{"formula": "chalcopyrite ZnSnP₂", "sg": "I4̄2d, No. 122", "case": "+1.6% biaxial strain in the (100) plane", "xc": "PBEsol", "direction-averaged hole mass m_h (harmonic mean) [m₀]": 0.122, "E_strain [meV atom⁻¹]": 3.606, "average in-plane stress (σ_xx + σ_yy)/2 (tensile > 0) [GPa]": 1.644}
{"formula": "Co5Cu3", "sg": "P-6m2", "case": "+2.4% biaxial strain in the (0001) plane", "xc": "EAM (force field)", "V/N [A^3/atom]": 12}
{"formula": "antifluorite Sr₂Si", "xc": "r2SCAN", "density ρ [g cm⁻³]": 3.037, "⟨d_NN⟩ [angstrom]": 3.305, "lattice constant a [angstrom]": 7.632, "Sr-site bond length averaged over the 4 nearest neighbours [angstrom]": 3.305}
{"formula": "Pb₄SSe₂Te", "sg": "Cm, No. 8", "xc": "MACE-MPA-0 (machine-learned potential)", "bulk modulus B [GPa]": 40}
{"formula": "orthorhombic InS", "xc": "PBEsol", "calculated electronic band gap [eV]": 0.8, "measured": "band gap 2.07 eV (orthorhombic, 4.2 K)"}
{"formula": "monoclinic InSe", "sg": "C2/m", "case": "+3.6% biaxial strain in the (001) plane", "xc": "vdW-DF-cx", "remark": "without LO-TO splitting", "maximum zone-center phonon frequency (no LO-TO splitting) [cm⁻¹]": 194, "measured": "unstrained InSe (gamma (layered), R3m): highest zone-centre phonon 227 cm⁻¹ (Raman)"}
{"formula": "Ca₃SiTe", "sg": "P6̄m2, No. 187", "xc": "PET-OMat-S (machine-learned potential)", "bulk modulus B [GPa]": 35}
{"formula": "alpha-PbO2-type TiO₂", "case": "+2% uniaxial strain along [010], other dimensions held", "xc": "PET-MAD-S 1.6 (machine-learned potential)", "E_strain [meV atom⁻¹]": 3.464, "applied uniaxial stress (σ > 0 for tension) [GPa]": 5.365}